Computed values

LaPdCu2 (#160) by optB88-vdW -> density of states within about 0.2 eV of the Fermi level 0.503 states/eV per atom, mean Fermi velocity 4.348 10⁵ m/s
Sr2InTaO6 (#12) by HSE06 hybrid DFT -> computed smallest direct gap 5.672 eV [lab value: Sr2InTaO6 (P21/c): band gap = 3.84 eV (powder, diffuse reflectance)]
Co4Zn (I4/m) by DFT (PBEsol) -> formation energy 0.03 eV per atom
zinc-blende InP (F-43m), -2% biaxial strain in the (110) plane by r2SCAN meta-GGA -> energy relative to the unstrained cell 8.750 meV/atom, mean in-plane stress, positive in tension -2.748 GPa